## MoN (molybdenum mononitride) (space group P-6m2), spin-restricted
r²SCAN results
shear modulus μ: 197 GPa
elastic modulus: 501 GPa
measured: MoN (P63mc): shear modulus = 190 GPa (ultrasonic sound velocities)

## He2NiO2 (space group R-3m)
r2SCAN+rVV10 results
shear modulus μ: 19 GPa
elastic modulus: 46 GPa